crystal & space group & case & measured & functional & remark & result \\
\hline
delafossite CuRhO₂ & R3̄m, #166 & temperature: 300 & - & r²SCAN+U & - & maximum directional κL at 300 K from the r2SCAN+U phonon Boltzmann transport equation 73.63 W/m-K; directionally averaged isotopically pure lattice thermal conductivity κ_lat at 300 K from the Boltzmann transport equation with r²SCAN+U 73.35 W/m-K; four-phonon scattering fraction for heat-carrying modes at 300 K from the Boltzmann transport equation with r2SCAN+U 22.3 %; MFP above which phonons contribute half of κL at 300 K from the Boltzmann transport equation with r²SCAN+U 79.4 nm; r2SCAN+U phonon thermal conductivity in the a direction at 300 K from Boltzmann transport theory 73.63 W/m-K; lattice thermal conductivity along the b axis at 300 K (BTE, r2SCAN+U) 73.63 W/m-K \\
Cu₂NiSnO₄ & P2/m, #10 & temperature: 300 & - & r²SCAN+U & without scattering by spins & maximum directional κL at 300 K from the r2SCAN+U phonon Boltzmann transport equation 30.98 W/m-K; directionally averaged isotopically pure lattice thermal conductivity κ_lat at 300 K from the Boltzmann transport equation with r²SCAN+U 20.35 W/m-K; r2SCAN+U phonon thermal conductivity in the a direction at 300 K from Boltzmann transport theory 13.10 W/m-K; lattice thermal conductivity along the b axis at 300 K (BTE, r2SCAN+U) 15.31 W/m-K; κL along c at 300 K (r2SCAN+U, phonon BTE) 29.25 W/m-K \\
BaCo₂MnO₆ & R3̄, #148 & temperature: 300 & - & r²SCAN+U & without scattering by spins & maximum directional κL at 300 K from the r2SCAN+U phonon Boltzmann transport equation 39.65 W/m-K; directionally averaged isotopically pure lattice thermal conductivity κ_lat at 300 K from the Boltzmann transport equation with r²SCAN+U 28.84 W/m-K; r2SCAN+U phonon thermal conductivity in the a direction at 300 K from Boltzmann transport theory 39.65 W/m-K; lattice thermal conductivity along the b axis at 300 K (BTE, r2SCAN+U) 39.65 W/m-K; κL along c at 300 K (r2SCAN+U, phonon BTE) 6.99 W/m-K \\
2H-CuCrO₂ & - & temperature: 300, grain: 1000 & CuCrO2 (R-3m): thermal conductivity = 5.5 W/(m K) (polycrystal, 300 K) & r²SCAN+U & without scattering by spins & maximum directional κL at 300 K from the r2SCAN+U phonon Boltzmann transport equation 79.84 W/m-K; directionally averaged isotopically pure lattice thermal conductivity κ_lat at 300 K from the Boltzmann transport equation with r²SCAN+U 71.21 W/m-K; r2SCAN+U phonon thermal conductivity in the a direction at 300 K from Boltzmann transport theory 63.89 W/m-K; lattice thermal conductivity along the b axis at 300 K (BTE, r2SCAN+U) 63.89 W/m-K; κL along c at 300 K (r2SCAN+U, phonon BTE) 79.84 W/m-K \\
Co₃Mn₅O₉ & P2₁, #4 & temperature: 300 & - & r²SCAN+U & without scattering by spins & maximum directional κL at 300 K from the r2SCAN+U phonon Boltzmann transport equation 3.24 W/m-K; directionally averaged isotopically pure lattice thermal conductivity κ_lat at 300 K from the Boltzmann transport equation with r²SCAN+U 2.59 W/m-K; r2SCAN+U phonon thermal conductivity in the a direction at 300 K from Boltzmann transport theory 2.37 W/m-K; lattice thermal conductivity along the b axis at 300 K (BTE, r2SCAN+U) 3.24 W/m-K; κL along c at 300 K (r2SCAN+U, phonon BTE) 2.17 W/m-K \\
delafossite CuCoO₂ & - & temperature: 300 & - & r²SCAN+U & - & maximum directional κL at 300 K from the r2SCAN+U phonon Boltzmann transport equation 119.75 W/m-K; directionally averaged isotopically pure lattice thermal conductivity κ_lat at 300 K from the Boltzmann transport equation with r²SCAN+U 120.86 W/m-K; four-phonon scattering fraction for heat-carrying modes at 300 K from the Boltzmann transport equation with r2SCAN+U 11.4 %; MFP above which phonons contribute half of κL at 300 K from the Boltzmann transport equation with r²SCAN+U 141.9 nm; r2SCAN+U phonon thermal conductivity in the a direction at 300 K from Boltzmann transport theory 119.75 W/m-K; lattice thermal conductivity along the b axis at 300 K (BTE, r2SCAN+U) 119.75 W/m-K \\
Ba₂FeWO₆ & I4/mmm, #139 & temperature: 300 & - & r²SCAN+U & without scattering by spins & maximum directional κL at 300 K from the r2SCAN+U phonon Boltzmann transport equation 5.27 W/m-K; directionally averaged isotopically pure lattice thermal conductivity κ_lat at 300 K from the Boltzmann transport equation with r²SCAN+U 4.75 W/m-K; r2SCAN+U phonon thermal conductivity in the a direction at 300 K from Boltzmann transport theory 4.46 W/m-K; lattice thermal conductivity along the b axis at 300 K (BTE, r2SCAN+U) 4.46 W/m-K; κL along c at 300 K (r2SCAN+U, phonon BTE) 5.27 W/m-K \\
CaCu₂O₄ & Pbcm, #57 & temperature: 300, grain: 50 & - & r²SCAN+U & - & maximum directional κL at 300 K from the r2SCAN+U phonon Boltzmann transport equation 13.37 W/m-K; directionally averaged isotopically pure lattice thermal conductivity κ_lat at 300 K from the Boltzmann transport equation with r²SCAN+U 9.31 W/m-K; four-phonon scattering fraction for heat-carrying modes at 300 K from the Boltzmann transport equation with r2SCAN+U 4.8 %; MFP above which phonons contribute half of κL at 300 K from the Boltzmann transport equation with r²SCAN+U 35.7 nm; r2SCAN+U phonon thermal conductivity in the a direction at 300 K from Boltzmann transport theory 6.42 W/m-K; lattice thermal conductivity along the b axis at 300 K (BTE, r2SCAN+U) 7.75 W/m-K \\
Ni5O8 & R-3m & temperature: 300 & - & r²SCAN+U & without scattering by spins & maximum directional κL at 300 K from the r2SCAN+U phonon Boltzmann transport equation 39.04 W/m-K; directionally averaged isotopically pure lattice thermal conductivity κ_lat at 300 K from the Boltzmann transport equation with r²SCAN+U 31.36 W/m-K; r2SCAN+U phonon thermal conductivity in the a direction at 300 K from Boltzmann transport theory 39.04 W/m-K; lattice thermal conductivity along the b axis at 300 K (BTE, r2SCAN+U) 39.04 W/m-K; κL along c at 300 K (r2SCAN+U, phonon BTE) 12.63 W/m-K \\
MgFeV₂O₇ & Cc, #9 & temperature: 300 & - & r²SCAN+U & without scattering by spins & maximum directional κL at 300 K from the r2SCAN+U phonon Boltzmann transport equation 2.74 W/m-K; directionally averaged isotopically pure lattice thermal conductivity κ_lat at 300 K from the Boltzmann transport equation with r²SCAN+U 2.27 W/m-K; r2SCAN+U phonon thermal conductivity in the a direction at 300 K from Boltzmann transport theory 1.93 W/m-K; lattice thermal conductivity along the b axis at 300 K (BTE, r2SCAN+U) 2.25 W/m-K; κL along c at 300 K (r2SCAN+U, phonon BTE) 2.33 W/m-K \\
CuBeCoO₃ & R3m, #160 & temperature: 300 & - & r²SCAN+U & - & maximum directional κL at 300 K from the r2SCAN+U phonon Boltzmann transport equation 116.49 W/m-K; directionally averaged isotopically pure lattice thermal conductivity κ_lat at 300 K from the Boltzmann transport equation with r²SCAN+U 102.87 W/m-K; four-phonon scattering fraction for heat-carrying modes at 300 K from the Boltzmann transport equation with r2SCAN+U 9.6 %; MFP above which phonons contribute half of κL at 300 K from the Boltzmann transport equation with r²SCAN+U 104.1 nm; r2SCAN+U phonon thermal conductivity in the a direction at 300 K from Boltzmann transport theory 116.49 W/m-K; lattice thermal conductivity along the b axis at 300 K (BTE, r2SCAN+U) 116.49 W/m-K \\
Zn3MnO4 & I-42m & temperature: 300 & - & r²SCAN+U & without scattering by spins & maximum directional κL at 300 K from the r2SCAN+U phonon Boltzmann transport equation 33.90 W/m-K; directionally averaged isotopically pure lattice thermal conductivity κ_lat at 300 K from the Boltzmann transport equation with r²SCAN+U 35.64 W/m-K; r2SCAN+U phonon thermal conductivity in the a direction at 300 K from Boltzmann transport theory 33.90 W/m-K; lattice thermal conductivity along the b axis at 300 K (BTE, r2SCAN+U) 33.90 W/m-K; κL along c at 300 K (r2SCAN+U, phonon BTE) 32.23 W/m-K \\